Computed values

monoclinic double perovskite Sr2InNbO6 was studied in DFT (LDA) (remark: of the electrons alone, at long wavelengths), where its refractive index (RI) equals 2.18 and its birefringence equals 0.0119.

CdCl2-type NiI2 was studied in DFT (PBE), where its computed direct gap E_g^dir equals 0.59 eV. Measurements on NiI2 (P-3m1) find a band gap of 2.3 eV (film, 1 layer, scanning tunnelling spectroscopy).

rhombohedral KIO3 was studied in r2SCAN+D3, where its cell volume per atom equals 17.4 Å3/atom. In the lab, KIO3 (P1) shows a volume of 17.76 Å³/atom (diffraction).

zincblende InP in F-43m, no. 216 was studied in revTPSS, where its computed direct gap E_g^dir equals 0.67 eV. Measurements on InP (F-43m) find a band gap of 1.29 eV (zinc-blende).

Within rVV10, HgIn2S4 in Fd-3m is found to have an a of 11.097 Å. When it is measured, a = 10.83 Å (spinel).

LiZnPO4 in Cc, no. 9 was studied in RPBE, where its electronic dielectric constant equals 2.62.

Within revTPSS, HoPt3 in Pm-3m, no. 221 is found to have a cell volume per atom of 16.6 Å3/atom. Experiment gives it a volume of 16.71 Å³/atom (diffraction).

Within B3LYP, spinel CdFe2O4 in Fd-3m (on the r2SCAN+U structure) is found to have a computed direct gap E_g^dir of 3.37 eV. In the lab, CdFe2O4 (alloy, Fd-3m) shows a smallest direct gap of 2.1 eV (film, 130 nm, optical absorption).

Within hybrid DFT (HSE06), Ba4Cu3Ge20 clathrate is found to have a ΔH_f of -0.29 eV per atom.

Within RPA, FeSi-type RuGe (on the r2SCAN structure) is found to have a cohesive energy per atom of 5.50 eV per atom.

Within revPBE, hexagonal CdS (remark: the highest polar mode's) is found to have an ω_TO(Γ) of 209 cm-1. When it is measured, the zone-centre TO phonon is 241 cm⁻¹ (wurtzite, A1).

Within r2SCAN+U, Mn3O4 in I41/amd (remark: without LO-TO splitting) is found to have a highest Γ-point phonon frequency of 642 cm-1. When it is measured, the highest zone-centre phonon is 660 cm⁻¹ (tetragonal spinel, single crystal, 300 K, Raman scattering).

BaCuB2O5 in C2 was studied in HSE06+D3, where its ε(0) equals 7.5. Measurements on it find a static permittivity of 7.3 (ceramic, microwave frequency).

Within optB88-vdW, Mg2GeSe4 in Pnma is found to have a computed direct gap E_g^dir of 1.42 eV. As measured, it has a band gap of 2.02 eV (orthorhombic, single crystal).

Within vdW-DF3-opt2, orthorhombic perovskite LaInO3 is found to have a cell volume per atom of 14.1 Å3/atom. When it is measured, the volume is 13.97 Å³/atom (295 K, diffraction).

Within B3LYP, ilmenite NaBiO3 (on the r2SCAN structure) is found to have a computed energy band gap of 2.90 eV. As measured, it has an optical gap of 2.6 eV (at an unstated temperature).

perovskite KCuF3 in I4/mcm, no. 140 was studied in r2SCAN0, where its computed energy band gap equals 6.16 eV.

orthorhombic CuGeO3 in Pmma, no. 51 was studied in r2SCAN+rVV10, where its local spin moment on Cu equals 0.69 Bohr magnetons.

fluorite ThO2 was studied in RPBE, where its computed energy band gap equals 4.49 eV. In the lab, ThO2 (Fm-3m) shows a band gap of 5.4 eV (fluorite (cubic), single crystal, spectroscopic ellipsometry).

Within optB86b-vdW, CuP2 in P21/c is found to have a computed energy band gap of 0.81 eV. When CuP2 (P21/c) is measured, the band gap is 1.51 eV (optical absorption edge at room temperature).

Within revPBE, C14 TiCr2 in P63/mmc, no. 194 is found to have a ΔH_f of -0.08 eV per atom.

Within HSEsol, corundum-type Ti2O3 in R-3c is found to have a cell volume per atom of 10.2 Å3/atom. Experimentally, it has a volume of 10.44 Å³/atom (diffraction).

MgBr2 in P-3m1, no. 164 was studied in vdW-DF2, where its cell volume per atom equals 28.8 Å3/atom.

FeB-type HfSi in Pnma was studied in PBE0, where its cell volume per atom equals 16.9 Å3/atom. In experiments on it, the volume is 16.97 Å³/atom (diffraction).

K2SO4 in Pnma was studied in revTPSS, where its cell volume per atom equals 16.0 Å3/atom. Measurements on it find a volume of 15.50 Å³/atom (diffraction).

Within HISS, scheelite-type BaWO4 in I41/a, no. 88 (on the r2SCAN structure) is found to have a computed direct gap E_g^dir of 7.17 eV.

CoSb3 skutterudite (on the r2SCAN structure) was studied in HSE06 with spin-orbit coupling, where its computed direct gap E_g^dir equals 0.75 eV. In experiments on CoSb3 (Im-3), the band gap is 0.23 eV (skutterudite).

jeppeite (K2Ti6O13) (on the r2SCAN structure) was studied in CAM-B3LYP, where its computed direct gap E_g^dir equals 7.69 eV. In experiments on it, the band gap is 3.5 eV (powder).

tetragonal BiOCl was studied in revPBE (remark: it relaxed far from the starting structure), where its ΔH_f equals -1.14 eV per atom. Experiment gives BiOCl (P4/nmm) a formation enthalpy of -369 kJ/mol (tetragonal).

fluorite CdF2 in Fm-3m was studied in RPBE, where its ε(0) equals 11.7. In the lab, it shows a static permittivity of 8.33 (300 K, at 0.1-10 MHz).

Within CAM-B3LYP, NaSmP2S6 in P21/c, no. 14 (on the r2SCAN structure) (remark: 4f levels left out) is found to have a computed direct gap E_g^dir of 6.80 eV.

Zn2MoO4(TeO3) in P21, no. 4 was studied in r2SCANh, where its ΔH_f equals -1.69 eV per atom.